Simulation summary

r²SCAN+D3(BJ) run on SiP [P-3m1], +0.5% biaxial strain in the (0001) plane finished: lowest ω_opt(Γ) (< 0 if imaginary) = 115.4 cm⁻¹, κl,avg (300 K) = 78.27 W/(m K), lattice thermal conductivity perpendicular to the c axis at 300 K = 114.8 W/(m K), c-axis lattice thermal conductivity at 300 K = 5.240 W/(m K), lattice thermal conductivity (κxx + κyy + κzz)/3 at 300 K with one isotope per element = 80.27 W/(m K)
r²SCAN run on rhombohedral ordered Mg₀.₂Cd₀.₈Te [R3m, no. 160] finished: calculated Eg (direct) = 1.388 eV
GGA-PBEsol run on tetragonal strontium copper indium germanide (SrCuIn₂Ge) [I4mm, no. 107], lattice parameters set to SrAuIn₂Ge values finished: ρλ product along [001] = 59.94 10⁻¹⁶ Ω m²
GGA-PBEsol run on trigonal potassium lithium palladium chloride (KLiPdCl₆) [P312, no. 149], -2.4% (112̄0) biaxial strain (remark: without LO-TO splitting) finished: maximum zone-center phonon frequency (no LO-TO splitting) = 353 cm⁻¹
LDA run on Sr2CaMg6N6 [P-31m] (remark: doubtful: it includes the strain energy of another functional's geometry) finished: heat of formation = -1.03 eV/atom
Tersoff (force field) run on Si3C [Pmn21], -1% biaxial strain in the (100) plane finished: atomic volume = 14.1 Å³ per atom
WC run on ScZrP2 [R-3m] finished: electronic DOS in a window of about ±0.2 eV centered on the Fermi energy = 0.391 states/eV per atom, avg. Fermi velocity vF = 6.167 10⁵ m/s
r²SCAN run on orthorhombic Ba₂Bi₃ intermetallic [Immm, no. 71], -1% (001) biaxial strain (remark: without LO-TO splitting) finished: maximum zone-center phonon frequency (no LO-TO splitting) = 108 cm⁻¹
RPA@r²SCAN run on trigonal Pt₂AgGa₂ intermetallic [P3̄m1, no. 164] finished: heat of formation = -0.41 eV/atom
BEEF-vdW run on YTiBr6 [R3] finished: heat of formation = -1.75 eV/atom
vdW-DF3-opt1 run on orthorhombic In₂BaSe₂Te₂ [Cccm, no. 66] (remark: doubtful) finished: electron effective mass = 0.31 m_e
GGA-PBEsol run on orthorhombic B₂S₃ [Cmc2₁, no. 36] finished: heat of formation = -0.42 eV/atom [lab value: B2S3 (phase not stated): formation enthalpy = -252.2 kJ/mol (298.15 K)]
GGA-PBEsol run on tetragonal BaCaSn intermetallic [P4/nmm, no. 129] finished: lowest ω_opt(Γ) (< 0 if imaginary) = 52.99 cm⁻¹
GGA-PBEsol run on hexagonal Ni₂Co₃Pd intermetallic [P6̄m2, no. 187], -1.5% biaxial (112̄0) strain at constant perpendicular cell length finished: calculated energy band gap = 0.00 eV
r²SCAN run on rhombohedral yttrium rhodium hydride (YRhH₆) [R3̄m, no. 166] finished: heat of formation = -0.46 eV/atom
GGA-PBEsol run on β-Nb2N [P-31m] finished: heat of formation = -1.07 eV/atom [lab value: formation enthalpy = -255.6 kJ/mol (298.15 K, combustion bomb calorimetry)]
r²SCAN run on cubic Mg₃NSb [Pm3̄m, no. 221], 15 GPa finished: lattice parameter along the a axis = 4.155 Å, density = 4.832 g cm⁻³, mean distance to the closest neighbouring atom = 2.249 Å, shortest N–neighbor distance in the first coordination shell = 2.077 Å, maximum distance from N to its first-shell neighbors = 2.077 Å, volumetric strain = -12.29 %
r²SCAN run on hexagonal VB₂ finished: electron-phonon resistivity at 300 K = 8.0 μΩ·cm [lab value: resistivity = 13 μΩ cm]
r²SCAN run on monoclinic Au₂AsPO₈ [C2, no. 5], +1.2% [010] uniaxial strain (remark: without LO-TO splitting) finished: maximum zone-center phonon frequency (no LO-TO splitting) = 1034 cm⁻¹
r²SCAN run on tetragonal calcium copper silicide (CaCuSi₃) [I4mm, no. 107] finished: electron-phonon resistivity at 300 K = 14.7 μΩ·cm
r²SCAN+rVV10 run on rhombohedral Ca₂Co₃Au intermetallic [R3̄m, no. 166], +1% (101̄0) biaxial strain finished: magnetization M = 0.67 μB/atom
PET-MAD-S 1.6+D3(BJ) (machine-learned potential) run on rhombohedral LaClBrI [R3m, no. 160] (remark: without LO-TO splitting) finished: maximum zone-center phonon frequency (no LO-TO splitting) = 271 cm⁻¹
GGA-PBEsol run on In5PAs4 [I-4m2], +1.2% biaxial strain in the (001) plane finished: lowest ω_opt(Γ) (< 0 if imaginary) = 43.16 cm⁻¹
MACE-MPA-0 (machine-learned potential) run on HfTaPt4 [Cmmm] finished: maximum zone-centre vibrational frequency of the computational cell = 155.7 cm⁻¹